Simulation summary

Crystal  Space group  System  Method  Remark  Result  measured
MgPd$_2$Ag  P4/mmm, No. 123  lithium at the palladium position, substituted fraction x = 1/16  r2SCAN+rVV10  doubtful: the average over energy may be far from the value at the Fermi level itself, and can even change the other way  DOS within ~0.4 eV of E$_F$ 0.284 states/eV per atom  -
Ca$_2$LaAlN  P4/mmm, No. 123  neutral calcium-on-lanthanum antisite defect, supercell of 30 atoms  r²SCAN  -  DOS within ~0.4 eV of E$_F$ 0.694 states/eV per atom  -
Y$_4$Ni$_8$AlGaGe$_6$  I$\bar{4}$2m, No. 121  -  GGA-PBEsol  -  atomic volume 15.5 Å3/atom  -
NaBeP  P4/nmm  (100) surface, 7.5 Å film  N12-SX  -  IP 3.83 eV  -
Mg$_2$SiO$_4$  P$\bar{3}$m1, No. 164  nickel at the magnesium position (site 2 of 2), substituted fraction x = 1/12  r²SCAN  -  total spin moment per cell 2 Bohr magnetons; largest local spin magnetic moment μ$_{spin}$ 1.668 Bohr magnetons  -
MgAu$_2$F$_8$  C2/m, No. 12  2D form, 2L  rVV10  -  electron affinity 6.60 eV  -
brownmillerite-type Ca$_2$Al$_2$O$_5$  -  titanium at the aluminum position (4-fold site), substituted fraction x = 1/8  r²SCAN  -  total spin moment per cell 1 Bohr magnetons; largest local spin magnetic moment μ$_{spin}$ 0.618 Bohr magnetons  -
Lu$_3$InS$_2$O$_4$  P1, No. 1  -  MACE-MPA-0 (machine-learned potential)  -  atomic volume 17.0 Å3/atom  -
SrCa$_2$Ni$_9$  R$\bar{3}$m, No. 166  -  GGA-PBEsol  -  DOS within ~0.4 eV of E$_F$ 1.136 states/eV per atom; spin polarization P close to the Fermi level -26.64 %; largest local spin magnetic moment μ$_{spin}$ 0.332 Bohr magnetons; mixing energy relative to CaNi$_3$ and SrNi$_3$ in the R$\bar{3}$m structure -2.484 meV/atom  -
Ca$_4$FeO$_5$(110) surface  I4/m, No. 87  d$_{slab}$ = 10.4 Å  GGA-PBEsol  -  net magnetic moment μ 0.41 μB/atom  -
Mg$_2$Cd$_2$SeTe$_3$  R3m, No. 160  neutral tellurium vacancy (site 3 of 3), supercell size: 32 atoms, reference: pure elements  N12  doubtful: it includes the strain energy of another functional's geometry  formation enthalpy 2.66 eV  -
FePt2Ni  C2/m  -  r2SCAN+rVV10  -  DOS within ~0.4 eV of E$_F$ 0.632 states/eV per atom; spin polarization P close to the Fermi level -55.65 %; largest local spin magnetic moment μ$_{spin}$ 3.493 Bohr magnetons  -
La$_3$In$_2$Ga(10$\bar{1}$0) surface  P$\bar{3}$m1, No. 164  d$_{slab}$ = 14.1 Å  r2SCAN+SOC  -  DOS within ~0.2 eV of E$_F$ 0.565 states/eV per atom  -
Ti$_2$GeN  R$\bar{3}$m, No. 166  -  GGA-PBEsol  -  DOS within ~0.4 eV of E$_F$ 0.653 states/eV per atom  -
MgCd$_2$SeTe$_2$  P1, No. 1  antimony at the selenium position (next to 2 Cd and 2 Mg), substituted fraction x = 1/6  r²SCAN  -  a-axis length 4.562 Å; lattice parameter b 9.110 Å; lattice parameter c 10.01 Å; ⟨d⟩ from the doped site to its 4 NNs 2.821 Å; ΔV/V (per-atom volumes) 1.277 %  -
SnGe$_2$SiO$_8$  P2/m, No. 10  -  GW (G₀W₀@r2SCAN)  -  theoretical VBM–CBM gap 4.34 eV  -
Hf$_4$CuZn$_3$  P4/mmm, No. 123  -  GGA-PBEsol  -  B$_0$ 130 GPa  -
CsLiCd$_3$O$_4$  Cm, No. 8  neutral oxygen vacancy (site 3 of 4), supercell of 27 atoms  GGA-PBEsol  -  theoretical largest energy gap near the Fermi level 1.251 eV; theoretical energy gap between occupied and unoccupied states 1.251 eV  -
ordered Mg$_{0.5}$Zn$_{0.5}$S  P$\bar{4}$m2, No. 115  neutral sulfur vacancy, +1.5% biaxial (001) strain, 32-atom supercell, elemental reference states  HSE  doubtful: it includes the strain energy of another functional's geometry  formation enthalpy 4.10 eV  -
LuYO$_4$(010) surface  Cm, No. 8  d$_{slab}$ = 9.1 Å  GGA-PBEsol  -  electron affinity 1.46 eV  -
KLaS$_2$  R$\bar{3}$m, No. 166  bismuth at the lanthanum position, substituted fraction x = 1/7  evGW@r2SCAN  -  theoretical largest energy gap near the Fermi level 5.160 eV; theoretical energy gap between occupied and unoccupied states 5.160 eV  KLaS2 (R-3m): optical gap 3.82 eV (at room temperature, from the photoluminescence excitation spectrum, on a lightly Eu-doped single crystal)
Pt$_5$Cu$_4$  I4/mmm, No. 139  -  DFT-LDA  -  DOS within ~0.2 eV of E$_F$ 0.949 states/eV per atom  -
Y$_3$GeTe$_2$  P$\bar{3}$m1, No. 164  neutral tellurium-on-germanium antisite defect, supercell of 24 atoms  vdW-DF3-opt2  -  DOS within ~0.4 eV of E$_F$ 0.420 states/eV per atom  -
LiMgN  F-43m  (110) surface, 3.5 Å film  HSE  -  specific surface energy 1.22 J m-2  -
MnPdNiGa(100) surface  I$\bar{4}$m2, No. 119  d$_{slab}$ = 5.7 Å  MGGAC  -  DOS within ~0.2 eV of E$_F$ 0.545 states/eV per atom; spin polarization P close to the Fermi level -19.34 %; largest local spin magnetic moment μ$_{spin}$ 4.344 Bohr magnetons  -
Hf$_2$Pt$_2$AlSb  Fdd2, No. 43  neutral antimony-on-aluminum antisite defect, supercell of 24 atoms  AM05  -  theoretical largest energy gap near the Fermi level 0.954 eV; theoretical energy gap between occupied and unoccupied states 0.000 eV  -
Sn3Si13  Pm  Ge substituting for Si (site 4 of 13), 1 in 26  r²SCAN  -  a-axis length 6.927 Å; lattice parameter b 3.981 Å; lattice parameter c 13.15 Å; ⟨d⟩ from the doped site to its 4 NNs 2.439 Å; ΔV/V (per-atom volumes) 0.381 %  -
Y$_3$O  P6$_3$22, No. 182  neutral interstitial yttrium, 24-atom cell, Y-rich growth conditions  MS-B86bl  doubtful: it includes the strain energy of another functional's geometry  formation enthalpy 2.80 eV  -
ScTaO$_4$  Pnc2, No. 30  -  r²SCAN  -  atomic volume 11.7 Å3/atom  -
GeI$_2$  R$\bar{3}$m, No. 166  -  r2SCAN+rVV10  -  CBM effective mass 0.30 mₑ  -
Ca$_3$MgS$_2$O$_2$  Cmmm, No. 65  -  GGA-PBEsol  -  ⟨ε$_∞$⟩ 4.780; long-wavelength index of refraction (isotropic average) 2.186  -
Mg$_5$Zn(110) surface  P4/mmm, No. 123  d$_{slab}$ = 4.5 Å  GGA-PBEsol  -  DOS within ~0.2 eV of E$_F$ 0.646 states/eV per atom  -